First-principles data

rhombohedral NbAu$_3$SeTe$_3$ (R3m) by GGA-PBEsol => volume 28.9 Å3/atom
rhombohedral ordered Si$_{2.5}$Ge$_{1.5}$C (R3m), strained +6.75% in shear between [11-20] and [1-100] by r²SCAN => average distance from each atom to its closest neighbor 2.083 Å, shortest center-to-vertex distance in the C coordination polyhedron 1.899 Å, longest C–X distance (X = first-shell neighbor) 2.244 Å
triclinic Ba$_2$Sb$_3$AsP$_2$ (P1) by GGA-PBEsol => volume 29.6 Å3/atom
tetragonal AgNb (P4/mmm) by LDA => calculated E$_{gap}$ 0.00 eV
cubic HgCsBr$_3$ (Pm-3m) by GGA-PBEsol => formation enthalpy -1.15 eV per atom
NaSrHfNbO6 (F-43m), +3% biaxial strain in the (001) plane by r²SCAN => volume 13.7 Å3/atom
orthorhombic Au$_2$SrGeTe$_4$ (I222) by LDA => volume 28.7 Å3/atom
AgCo4Ni3 (P3m1), -1.5% biaxial strain in the (0001) plane by PBEsol+DMFT => highest long-lived on-site d-electron moment in the paramagnetic (PM) phase 0.831 Bohr magnetons, largest equal-time local magnetic moment of any d shell 1.635 Bohr magnetons, quasiparticle mass enhancement 2.162
Ga6AlN2As5 (Cm) by HSE => cell length a 12.42 Å, unit-cell edge length b 3.799 Å, cell parameter along the c axis 11.25 Å, mass per unit volume 5.326 g/cc, average distance from each atom to its closest neighbor 2.219 Å, angle β between the conventional lattice vectors a and c 94.94 °
triclinic Sn$_4$Hg$_4$PNAs$_6$ (P1) by SevenNet-0+D3(BJ) (machine-learned potential) => formation enthalpy 0.12 eV per atom
monoclinic Pb$_3$CaGe$_2$O$_8$ (C2), -1% [010] uniaxial strain by DD-r2SCANH => calculated E$_{gap}$ 4.84 eV
NaAlO2 (P63/mmc) by MS-PBEl (remark: doubtful) => orientationally averaged effective hole mass (harmonic average) 2.315 m_e
CH4N2O (P21/c) by HSE06+D3 => volume 8.9 Å3/atom
cubic LiNi$_2$Mn (Fm-3m) by GGA-PBEsol => magnetic moment per atom 1.03 μB/atom
orthorhombic ZnSiO$_3$ (Cmcm) by HSE => calculated E$_g$ (direct) 5.162 eV, median ħω of optical transitions 13.88 eV
CO2-III (Cmce) by r2SCAN+D4 => formation enthalpy -1.40 eV per atom
triclinic C$_9$H$_5$N (P-1), ε$_{biax}$ = +0.75% in the (001) plane by rVV10 => volume 11.0 Å3/atom [lab value: unstrained C9H5N (P-1): volume 11.57 Å³/atom (173 K, diffraction)]
MnTaMoIr (F-43m) by r2SCAN+SOC (remark: doubtful) => average DOS within approximately ±0.2 eV of the Fermi level 0.728 states/eV per atom, max. atomic spin moment m$_s$ 3.561 Bohr magnetons, largest orbital moment magnitude on any atom 0.056 Bohr magnetons
orthorhombic Al$_6$AgCo$_5$ (Cmmm) by PET-OMat-S (machine-learned potential) => bulk modulus B 154 GPa
monoclinic C$_6$Br$_4$O$_6$Ru$_2$ (C2/m) by evGW0@r2SCAN => calculated E$_g$ (direct) 5.282 eV
orthorhombic Au$_4$HfScSi$_2$ (Amm2), -2.4% (001) biaxial strain, out-of-plane dimension fixed by GGA-PBEsol => calculated E$_{gap}$ 0.00 eV
YWO4 (I41/a), at 12 GPa by r²SCAN => cell length a 5.114 Å, cell parameter along the c axis 10.54 Å, mass per unit volume 8.113 g/cc, average distance from each atom to its closest neighbor 1.925 Å, dilatation ΔV/V -7.936 %
triclinic C$_4$H$_{12}$I$_4$N$_2$ (P-1), at a pressure of 3 GPa by r2SCAN+D3(BJ) => calculated E$_g$ (direct) 1.921 eV
monoclinic BiNi$_4$Hf$_4$Sb$_3$ (P2$_1$/m) by HSE06+D3(BJ) (remark: doubtful: it includes the strain energy of another functional's geometry) => formation enthalpy -0.43 eV per atom